First-principles data

According to PET-OMat-S (machine-learned potential), SnPt2SSe5 [Cm] (remark: doubtful: it includes the strain energy of another functional's geometry) has an E_form of -0.4 eV/atom.
When MoN (phase not stated) is measured, the formation enthalpy is -17 kcal/mol. At the PBEsol level, NiAs-type molybdenum mononitride shows an E_form of -0.4 eV/atom.
At the PBEsol level, Zr2CSe [R-3m] shows an E_form of -1.2 eV/atom.
Experiment gives K2S (Fm-3m) a formation enthalpy of -380.6 kJ/mol (powder, 298.15 K, National Bureau of Standards selected value from evaluated thermochemical measurements). At the LDA level, potassium sulfide [Fm-3m] shows an E_form of -1.2 eV/atom.
According to PBEsol, tricobalt boride [Pnma] has an E_form of -0.2 eV/atom.
According to r2SCAN, ordered KBr0.75Cl0.25 [Im-3m] has an E_form of -2.1 eV/atom.
At the PET-MAD-S 1.6 (machine-learned potential) level, Mg4GaBi [R-3m] shows an E_form of -0.2 eV/atom.
At the PBE level, Au2PTe3I2 [Pm] shows an E_form of -0.1 eV/atom.
At the PBE level, Zn2SiGeN4 [P21] shows an E_form of -0.4 eV/atom.
At the r2SCAN level, PdAuSn8 [C222] shows an E_form of -0.1 eV/atom.
According to SevenNet-0+D3(BJ) (machine-learned potential), YScGeSiO7 [P1] has an E_form of -3.0 eV/atom.
According to PBEsol, Tl3AsSeS2 [Cm] has an E_form of -0.3 eV/atom.
According to BLYP, Pb4SnSe5 [R-3m] (remark: doubtful: it includes the strain energy of another functional's geometry) has an E_form of -0.5 eV/atom.
According to PBEsol, Nb4InC3 [P63/mmc] has an E_form of -0.6 eV/atom.
According to PBE, Cu6BrCl5 [P31m] has an E_form of -0.4 eV/atom.
Measurements on AgTlTe (Pnma) find a formation enthalpy of -0.22 eV/atom (298 K, EMF). At the r2SCAN level, AgTlTe [Pnma] shows an E_form of -0.3 eV/atom.
According to WC, PbSi3C2Ge2 [Cmm2] (remark: doubtful: it includes the strain energy of another functional's geometry) has an E_form of 0.4 eV/atom.
According to PET-OMAD-S+D3(BJ) (machine-learned potential), an isolated sheet of InGaSeTe [R3m] (1-layer slab) has an E_form of -0.2 eV/atom.
At the PBE level, Sr3GaN3 [P63/m] shows an E_form of -0.6 eV/atom.
At the PBE+D3(BJ) level, an isolated sheet of ordered SnS1.5Se0.5 [Pmn21] (1-layer slab) shows an E_form of -0.4 eV/atom.
According to rVV10, MoSeTe [Pmn21] has an E_form of -0.3 eV/atom.
According to vdW-DF2, HfTi5Cr2N8 [I4/mmm] (remark: not the ground state; doubtful: it includes the strain energy of another functional's geometry) has an E_form of -1.5 eV/atom.
At the PET-OMAD-S (machine-learned potential) level, Mg4Cd4S4TeSe3 [Imm2] shows an E_form of -0.9 eV/atom.
At the MACE-MPA-0 (machine-learned potential) level, Sn2GeCSi4O16 [C2] shows an E_form of -2.2 eV/atom.
As measured, TaS2 (P63/mmc) has a formation enthalpy of -354 kJ/mol, or -1.223 eV/atom (powder, Kubaschewski's thermochemical tables). At the PBE+D3(BJ) level, 2H-tantalum disulfide [P63/mmc] shows an E_form of -1.2 eV/atom.
According to vdW-DF-C09, CaLaAlO4 [I4mm] (remark: doubtful: it includes the strain energy of another functional's geometry) has an E_form of -3.5 eV/atom.
At the RPBE+D3 level, ordered Hg0.5Zn0.5S [P2] (remark: doubtful: it includes the strain energy of another functional's geometry) shows an E_form of -0.4 eV/atom.
According to r2SCAN, Ti2NbCo9 [Cmmm] has an E_form of -0.1 eV/atom.
At the r2SCAN level, ZrWSi [P-62m] (remark: doubtful: it includes the strain energy of another functional's geometry) shows an E_form of -0.5 eV/atom.
According to MACE-MPA-0 (machine-learned potential), Ba2SrCaTi4O12 [I4/mmm] has an E_form of -3.2 eV/atom.
According to PBEsol, SnGeSi4 [Cm] has an E_form of 0.1 eV/atom.
According to r2SCAN, ordered Cd0.5Zn0.5Te [P3m1] has an E_form of -0.5 eV/atom.